Simulation summary

When cubic CoFeTiSi [F-43m, no. 216] (-0.75% biaxial strain in the (001) plane) is calculated with LAK, the magnetization M is 0.25 Bohr magnetons per atom. When unstrained CoFeTiSi (F-43m) is measured, the saturation moment per atom is 0.3108 μB (magnetometry). When trigonal CuNiIr [P3m1, no. 156] (on the lattice of CoNiCu) is calculated with DFT-PBEsol, the magnetization M is 0.17 Bohr magnetons per atom. We ran DFT-HSE06 on trigonal AgCu2Ru3 [P3m1, no. 156] and found that its magnetization M is 0.41 Bohr magnetons per atom. When Cr2AlGaS6 [Cm] is calculated with DD-r²SCANH, the magnetization M is 0.60 Bohr magnetons per atom. When rhombohedral CoFrF6 [R-3, no. 148] is calculated with DFT-HSE06, the magnetization M is 0.25 Bohr magnetons per atom. When Ni9CdIn2 [P-3m1] (on the lattice of Pt9CdIn2) is calculated with DFT-PBEsol, the magnetization M is 0.26 Bohr magnetons per atom. We ran HISS on trigonal VTe2 [P-3m1, no. 164] (+2.4% shear strain between [1-100] and [0001]) and found that its magnetization M is 0.54 Bohr magnetons per atom. We ran AM05 on Co6ZnGaSn4 [P6/mmm] and found that its magnetization M is 0.27 Bohr magnetons per atom. When tetragonal PdCo2Mn [P4mm, no. 99] is calculated with DFT-HSE06, the magnetization M is 2.09 Bohr magnetons per atom. When isoferroplatinum (Pt3Fe) (+0.8% biaxial strain in the (001) plane) is calculated with WC (remark: not the ground state), the magnetization M is 1.07 Bohr magnetons per atom. Experiment gives unstrained Pt3Fe (disordered, Fm-3m) a saturation moment per atom of 1 μB (disordered by plastic deformation, 24.9 at.% Fe). We ran AM05 on tetragonal NiLiBr4 [I-4, no. 82] and found that its magnetization M is 0.00 Bohr magnetons per atom. We ran DFT-PBEsol on corundum V2O3 (+2% biaxial strain in the (11-20) plane) and found that its magnetization M is 0.44 Bohr magnetons per atom.